1. ZnAl2GeN4 in Pm: rev-vdW-DF2 (remark: doubtful: it includes the strain energy of another functional's geometry) ΔH_f -0.9 eV atom⁻¹
2. CuV2O6 in No. 2, uniaxially strained by -2% along [001]: r2SCAN (remark: doubtful) electron effective mass 3.40 mₑ
3. CaAg2S2 in No. 164, pressure: 10 GPa: GW (G₀W₀@HSE06) calculated band-gap energy 2.3 eV
4. MgZrIrIn in No. 216: rev-vdW-DF2+SOC electron effective mass 1.12 mₑ
5. In4NP2As in No. 6: r2SCAN cell volume per atom 23 Å³/atom
6. CGeSi3 in No. 12, pressure: 16 GPa: r2SCAN density of states N(E) averaged over approximately E_F ± 0.2 eV 0.205 states/eV per atom
7. CaLa2O4 in No. 227: PBEsol ΔH_f -3.2 eV atom⁻¹
8. ordered In2S0.5Te2.5 in No. 12: r2SCAN (remark: doubtful: this method may have relaxed the cell to another structure than the given one) density of states N(E) averaged over approximately E_F ± 0.2 eV 0.254 states/eV per atom
9. ErPdAs in No. 216, lattice fixed to that of ErPdSb: PBEsol total magnetic moment per atom 0.9 μ_B/atom
10. NaAgTa2N4 in No. 5, C2 site ordering: r2SCAN energy relative to the I-4 ordering 1.797 meV per atom
11. CdSn2As2 in No. 166: r2SCAN ρ 6.721 g/cm3, avg. NN distance r_NN 2.791 angstrom, lattice parameter a 4.063 angstrom, lattice constant c 25.90 angstrom, mean distance d_avg of the 6 nearest atoms from the Cd site 2.917 angstrom
12. NaGaHfTe4 in Cm: PBEsol cell volume per atom 31 Å³/atom
13. Ge7S2SeTe4 in No. 160: r2SCAN ΔH_f -0.1 eV atom⁻¹
14. Nb5Ni2 in No. 139, pressure: 16 GPa: PET-MAD-S 1.6 (machine-learned potential) cell volume per atom 15 Å³/atom
15. Be2GeSiBi4 in No. 82: SCAN (remark: doubtful: it includes the strain energy of another functional's geometry) ΔH_f 0.3 eV atom⁻¹
16. MgVSbO6 in Cm: HSE06 ρ 4.620 g/cm3, avg. NN distance r_NN 1.829 angstrom, lattice parameter a 9.534 angstrom, unit cell dimension b 3.727 angstrom, lattice constant c 6.517 angstrom, conventional unit-cell parameter β 114.6 °
17. Hf2CAs in No. 194, -2% (0001) biaxial strain: r2SCAN cell volume per atom 15 Å³/atom
18. Zr2N2O in No. 139, +2% (100) biaxial strain: PBEsol (remark: without LO-TO splitting) top zone-centre optical mode 717 cm⁻¹
19. Ga3AlPAs3 in No. 25, uniaxially strained by -3% along [100]: r2SCAN cell volume per atom 22 Å³/atom
20. Ti2TaAl3 in No. 65, uniaxial [100] strain of -3.6%, laterally clamped: PBEsol density of states N(E) averaged over approximately E_F ± 0.2 eV 0.675 states/eV per atom, E(ε) − E(0) 12.94 meV per atom, uniaxial tensile stress (negative in compression) -6.798 GPa
21. MnSnS4 in P2/m, no spin: RPA@PBEsol (remark: doubtful: it includes the strain energy of another functional's geometry) energy relative to the FM-initialized state 1141 meV per Mn atom
22. Cs2LiMnCl6 in No. 225: TPSS total magnetic moment per atom 0.4 μ_B/atom
23. Sr2Ta2O7 in No. 63: HSE06 calculated band-gap energy 4.4 eV [measured: band gap = 4.6 eV]
24. In4Te3 in No. 58, -3% (100) biaxial strain: PET-OMat-S+D3(BJ) (machine-learned potential) E(ε) − E(0) 11.93 meV per atom, average in-plane normal stress (+ tensile, − compressive) -2.039 GPa